First-principles data

PdV₂C (P6₃/mmc, hexagonal) was studied in r²SCAN, where its volumetric mass density equals 7.80 g/cc, its E_hull (compound itself excluded from the hull) equals 23 meV/atom, its E_coh equals 5.75 eV per atom and its DOS at the Fermi level equals 0.75 per eV per atom.

SrSb₂O₄ (C2/m, monoclinic) was studied in r²SCAN, where its ε_elec from r2SCAN equals 4.04.

Within r2SCAN+U, V₂BaO₆ (C222, orthorhombic) is found to have a magnetic moment per atom of 0.00 Bohr magnetons per atom.

a Ti₂CaO₅(010) slab (Pmmn, orthorhombic) was studied in PBEsol, where its γ_surf equals 0.77 J/m2.

Within r²SCAN, a Nb₇Ta(114) slab (I4/mmm, tetragonal) is found to have a γ_surf of 2.27 J/m2.

Cd₂Ge₂AsP₃ (C2, monoclinic) was studied in diffusion Monte Carlo on cohesion (with LDA's fixed nodes), where its DMC cohesive energy equals 2.98 eV per atom.

AgP₃Se₆ (C2, monoclinic) was studied in r2SCAN+D4, where its shear modulus of elasticity equals 11 GPa and its modulus of elasticity equals 28 GPa.

Within r²SCAN, MgZr2In5 (P4/mmm) is found to have a formation energy from the elements of -0.33 eV per atom.

a Ba₃Si₆O₉N₄(101̄0) slab (P3, trigonal) was studied in r²SCAN, where its γ_surf equals 1.36 J/m2.

AgPd₆Nb (P4/mmm, tetragonal) was studied in r²SCAN, where its volumetric mass density equals 11.30 g/cc, its E_coh equals 4.51 eV per atom and its DOS at the Fermi level equals 0.664 per eV per atom.

GaInCu₂Te₄ (I4̄, tetragonal) was studied in r²SCAN, where its mean atomic volume equals 28.8 Å^3/atom.

Within r2SCAN+U, scaled to measurement, TaGa₃Ca₃Si₂O₁₄ (P321, trigonal) is found to have a r2SCAN+U-derived photon energy of Mn(II) emission of 2.07 eV.

Within r²SCAN, NiMo₃B₃ (Cmcm, orthorhombic) is found to have a volumetric mass density of 8.78 g/cc, an E_hull (compound itself excluded from the hull) of -3 meV/atom, an E_coh of 6.24 eV per atom and a DOS at the Fermi level of 0.35 per eV per atom.

Within the study of a defect in HSE06 (with r2SCAN+rVV10's lattice and size correction), Li in an interstitial position (Liᵢ) in Ga₂Cu₂Te₃S (C2, monoclinic) is found to have a HSE06 donor charge transition level below the conduction band minimum of 0.21 eV, a HSE06 defect acceptor level above the VBM of 1.35 eV and a min(ET − EV, EC − ET) for the deepest defect level in HSE06 of 0.21 eV.

ZnMgCa (Amm2, orthorhombic) was studied in r²SCAN, where its volumetric mass density equals 3.03 g/cc, its E_hull (compound itself excluded from the hull) equals 42 meV/atom, its E_coh equals 1.94 eV per atom and its DOS at the Fermi level equals 0.56 per eV per atom.

Cs2CdSe2 (Ibam) was studied in rev-vdW-DF2, where its volumetric mass density equals 4.66 g/cc and its E_hull (compound itself excluded from the hull) equals -36 meV/atom.

Within r2SCAN with the RPA's correction, a neutral Al vacancy (V_Al) in Al₆TiHf (P4/mmm, tetragonal) is found to have a RPA-corrected E_vac (most electronegative element) of 2.35 eV.

Within DD-RSH-CAM with spin-orbit coupling, BaSiN₂ (Cmce, orthorhombic) is found to have a theoretical energy gap of 4.80 eV. Measurements on BaSiN2 (Cmce) find an optical gap of 4.1 eV (roughly, at an unstated temperature).

Within HSE06, Ba₆YCrB₆O₁₈ (R3̄, rhombohedral) is found to have a formation energy from the elements of -2.92 eV per atom.

Within r²SCAN, Ti4TaV (C2/m) is found to have a shear modulus of elasticity of 37 GPa and a modulus of elasticity of 100 GPa.

Within r2SCAN+rVV10, a neutral Se vacancy (V_Se) in BaB₂Se₆ (Cmce, orthorhombic) is found to have a vacancy-induced change in total magnetic moment of 0.00 μ_B.

Within r²SCAN, Ti5Ga3 (I4/mcm) is found to have a shear modulus of elasticity of 75 GPa and a modulus of elasticity of 186 GPa.

BaMoAs₂O₈ (C2/m, monoclinic) was studied in the spin-polarised Bethe-Salpeter equation (on G0W0's levels from HSE06), where its BSE energy of the first d-d exciton equals 0.15 eV.

OsInSr₂O₆ (P2₁/c, monoclinic) was studied in HSE06, where its theoretical minimum direct band gap equals 2.54 eV.

spinel Fe₂CaO₄ was studied in r2SCAN+U, where its mean atomic volume equals 12.2 Å^3/atom.

Within r2SCAN+rVV10, CuBaSb (P6₃/mmc, hexagonal) is found to have a shear modulus of elasticity of 34 GPa and a modulus of elasticity of 83 GPa.

an Al₂Na₇Sb₅(100) slab (P2₁/m, monoclinic) was studied in r²SCAN, where its r2SCAN energy change on adsorption of CH₄ without dissociation equals -0.11 eV.

SnMg₃Cs₂P₄ (P3̄m1, trigonal) was studied in HSE06, where its formation energy from the elements equals -0.62 eV per atom.

Co6Ga5Ge (Cmmm) was studied in r²SCAN, where its spin polarization of the current (negative for minority spin) equals 0.00 %, its smallest principal value of the plasma frequency tensor equals 3.87 eV, its plasma frequency maximized over polarization directions equals 4.84 eV, its ρλ product equals 16.5 10⁻¹⁶ Ω m², its (ρλ)_min (best transport axis) equals 12.5 10⁻¹⁶ Ω m² and its resistivity scaling figure of merit ρ0 × λ (worst axis) equals 19.7 10⁻¹⁶ Ω m².

Nb₁₂Bi₃SbO₃₆ (Cm, monoclinic) was studied in r2SCANh, where its magnetic moment per atom equals 0.00 Bohr magnetons per atom.

Ga₃Co (P4₂/mnm, tetragonal) was studied in r²SCAN, where its ΔE for the lowest-energy site swap of two unlike atoms equals 2.31 eV.

CsCl-type GaIr was studied in r²SCAN, where its formation energy from the elements equals -0.42 eV per atom. Experimentally, it has a formation enthalpy of -86.6 kJ/mol (give or take 0.019, by direct synthesis calorimetry).